Calculated properties

According to DD-r2SCANH, Bi2Si3O9 (P63/m) has a calculated widest gap near the Fermi level of 6.523 eV and a calculated gap between filled and empty levels of 6.523 eV.
At the MEAM (force field) level, the Mn2Fe5Co(11-20) surface (R3m) (6.0 Å film) shows a surface energy of 2.10 J/m2.
According to r²SCAN, PdFe6 (C2/m) has a density of states within about 0.4 eV of the Fermi level of 0.564 states/eV per atom, a spin polarisation near the Fermi level of -54.82 % and a largest spin moment on one atom of 2.850 μB.
At the HSE level, the Pd7GaAs2(100) surface (I4/mmm) (7.9 Å film) shows a calculated band gap of 0.00 eV.
According to GGA-PBEsol, Te substituting for Si (site 2 of 3) in HP2-SiS2 (P21/c) (1 in 12) has a substitution energy of 2.89 eV.
According to r2SCAN+D3(BJ)-ATM, Sr3Al2P4 (C2/c) has a calculated widest gap near the Fermi level of 1.601 eV and a calculated gap between filled and empty levels of 1.601 eV.
According to PET-OMat-S (machine-learned potential), the Ti2CrZn(110) surface (P4/mmm) (10.8 Å film) has a surface energy of 2.00 J/m2.
According to r2SCAN-L, a cadmium dopant on an aluminum site (site 3 of 3) in InGaAl2P4 (P-4m2) (1 in 8) (remark: doubtful: it includes the strain energy of another functional's geometry) has a substitution energy of 2.04 eV.
At the r²SCAN level, a neutral Cu vacancy in θ-Al2Cu (I4/mcm) (24-atom cell) shows a density of states within about 0.4 eV of the Fermi level of 0.342 states/eV per atom.
At the GGA-PBEsol level, the (100) surface of CoPt8 (I4/mmm) (8.2 Å film) shows a magnetic moment of 0.46 μB/atom.
According to r²SCAN, Ag2HgSnS2Te2 (C2) has a lattice constant a of 13.76 Å, a lattice constant b of 6.087 Å and a lattice constant c of 6.089 Å.
At the r²SCAN level, C15 NbCr2 (Fd-3m) shows a volume of 13.8 Å³/atom. Experimentally, it has a volume of 14.13 Å³/atom (diffraction).
According to PBEsol+DMFT, the FeNiCu2(110) surface (P4mm) (3.5 Å film) has a largest lasting moment of a d shell in the paramagnet of 2.736 μB and a largest instantaneous moment of a d shell of 2.870 μB.
According to GGA-PBEsol, cubic dizirconium carbide has a density of states within about 0.4 eV of the Fermi level of 0.451 states/eV per atom.
According to GGA-PBEsol, ScFe2Pt9 (P4/mmm) (remark: not the ground state) has an elastic constant C13 of 197.0 GPa, an elastic constant C33 of 347.6 GPa, an elastic constant C44 of 125.8 GPa, a largest spin moment on one atom of 3.342 μB and a Poisson's ratio (Hill average) of 0.321.
At the r²SCAN level, the (110) surface of Ti3Au5 (P4/mmm) (7.2 Å film) shows a mean distance to the nearest neighbour of 2.735 Å, a distance between the film's outermost nuclei of 5.112 Å and a shortest distance between two atoms of 2.674 Å.
At the r2SCAN+D3(BJ) level, the α-uranium trioxide(10-10) surface (P-3m1) (16.3 Å film) (remark: doubtful: it includes the strain energy of another functional's geometry) shows a surface energy of 0.86 J/m2.
According to HSEsol, the CsY2TlSe4(11-20) surface (P-6m2) (8.3 Å film) has an electron affinity of 2.15 eV.
At the LDA level, the SrCaPtAu(110) surface (F-43m) (10.2 Å film) (remark: doubtful: it includes the strain energy of another functional's geometry) shows a surface energy of 0.74 J/m2.
At the PBEsol+DMFT level, a neutral Ni vacancy in La2NiN2 (I4/mmm) (25-atom cell) shows a largest lasting moment of a d shell in the paramagnet of 0.021 μB and a largest instantaneous moment of a d shell of 0.832 μB.
At the GGA-PBEsol level, Mg4La2IrRh (Amm2) shows a calculated band gap of 0.00 eV.
At the HSE level, a neutral zirconium self-interstitial in vacancy-ordered double perovskite cesium zirconium chloride (36-atom cell) (remark: doubtful: the k-mesh, or the interpolation on it, may be too coarse) shows a calculated widest gap near the Fermi level of 3.628 eV. In the lab, Cs2ZrCl6 (Fm-3m) shows an optical gap of 4.77 eV (nanostructure, UV-visible absorption onset).
At the r²SCAN level, a neutral ruthenium vacancy in Li4RuH6 (R-3c) (44-atom cell) shows a calculated widest gap near the Fermi level of 2.873 eV and a calculated gap between filled and empty levels of 0.000 eV.
At the HSE level, the V4W5(100) surface (I4/mmm) (9.2 Å film) shows a density of states within about 0.2 eV of the Fermi level of 0.601 states/eV per atom, a spin polarisation near the Fermi level of 17.62 % and a largest spin moment on one atom of 2.119 μB.